Calculated properties

We ran r2SCAN meta-GGA on Y5Ge4 (space group Cmce) and found that its cell volume per atom is 24.4 Å³ per atom. In experiments on Y5Ge4 (Pnma), the volume is 24.04 Å³/atom (298 K, diffraction).
When Gd15AcBi16O48 (space group R3) is calculated with r2SCAN meta-GGA, the cell volume per atom is 16.0 Å³ per atom.
We ran r²SCAN+rVV10 on Hf2CSe MAX phase and found that its cell volume per atom is 15.7 Å³ per atom.
We ran r2SCAN meta-GGA on V6GaBi (space group Pm-3) and found that its cell volume per atom is 15.4 Å³ per atom.
When InClF2 (space group Imma) is calculated with r²SCAN+rVV10, the cell volume per atom is 16.8 Å³ per atom.
When La2C (space group Fd-3m) is calculated with r2SCAN meta-GGA, the cell volume per atom is 27.5 Å³ per atom.
We ran r²SCAN+rVV10 on ZrGa15Bi8P8 (space group C2) and found that its cell volume per atom is 25.4 Å³ per atom.
We ran r2SCAN meta-GGA on Zr2GeAs3 (space group P-4m2) and found that its cell volume per atom is 19.1 Å³ per atom.
We ran r2SCAN meta-GGA on Ti2Sn3O10 (space group Cmm2) and found that its cell volume per atom is 11.4 Å³ per atom.
When Sc5MgAl4 (space group P4/mmm) is calculated with r2SCAN meta-GGA, the cell volume per atom is 19.9 Å³ per atom.
When Cu16HgCd7Si8S32 (space group Cm) is calculated with HSE06 hybrid DFT, the cell volume per atom is 19.5 Å³ per atom.
When La3TiO6 (space group Cmc21) is calculated with HSE06 hybrid DFT, the cell volume per atom is 16.0 Å³ per atom.